First-principles data

Calculations on TiHf2NbO8 in Cmmm with MACE-MPA-0 (machine-learned potential) (remark: without LO-TO splitting) yield a highest phonon wavenumber at q = 0 (without LO–TO splitting) of 683 cm⁻¹. With HSE12, we obtain for the (11-20) face of BaZnOS in P3m1 (4.0-Å-thick slab) a computed bandgap of 3.96 eV. Experimentally, bulk BaZnOS (Cmcm) has an optical gap of 3.9 eV (give or take 0.3, at an unstated temperature, by diffuse-reflectance spectroscopy).